DFT results

| formula | space group | case | method | result | lab value |
|---|---|---|---|---|---|
| MnTe | P4/nmm | transition: Néel | PBE force theorem, Monte Carlo | Néel temperature by the force theorem 303 K | MnTe (phase not stated): Néel temperature 307 K (hexagonal layered magnetic-ion lattice) |
| Ni2CoF6 | P4_2/mnm | - | r2SCAN meta-GGA | theoretical band gap 1.93 eV | - |
| Mg3CdTe4 | P-4m2 | - | r2SCAN+rVV10 | energy of formation -0.90 eV per atom | - |
| Li3Rh2H9 | P-3m1 | - | r2SCAN meta-GGA | volume 8.2 Å³ per atom | - |
| LuAsO3 | R3m | - | r2SCAN+rVV10 | density 6.10 g/cm³; energy above competing phases 90 meV/atom; cohesive energy 5.83 eV/atom | - |
| KInS2 | R-3m | - | DD-RSH-CAM with spin-orbit coupling | theoretical band gap 3.53 eV | - |
| zirconium(II) iodide | Pmn2_1 | - | r2SCAN+rVV10 | net moment 0.00 μB per atom | - |
| MnCo4P | P3m1 | - | r2SCAN meta-GGA | density 8.09 g/cm³; energy above competing phases 152 meV/atom; cohesive energy 4.42 eV/atom; states at Fermi level 0.65 per eV per atom | - |
| CsNb3Se6 | P6_322 | - | r2SCAN meta-GGA | energy of formation -1.18 eV per atom | - |
| Na4Cu5O10 | C2/m | - | r2SCAN meta-GGA | density 4.16 g/cm³; energy above competing phases 46 meV/atom; cohesive energy 3.76 eV/atom; states at Fermi level 0.37 per eV per atom | - |
| NaAgWO4 | P4122 | - | HSE06 hybrid DFT | net moment 0.00 μB per atom | - |
| RbAlMo2O8 | P-3 | - | G₀W₀@r2SCAN, before the exciton | theoretical band gap by G0W0, before the exciton 6.99 eV | - |
| Rb3NaW2O8 | P-3m1 | - | r2SCAN meta-GGA | density 4.98 g/cm³; energy above competing phases 1 meV/atom; cohesive energy 5.36 eV/atom | - |
| UNSe | Cmce | - | r2SCAN meta-GGA | volume 18.4 Å³ per atom | - |
| cotunnite-type tin dichloride | Pnma | - | r2SCAN+rVV10 | energy of formation -1.22 eV per atom | formation enthalpy -333 kJ/mol (298 K) |
| bismuth indate | Pnma | - | r2SCAN+rVV10 | volume 13.6 Å³ per atom | volume 13.99 Å³/atom (diffraction) |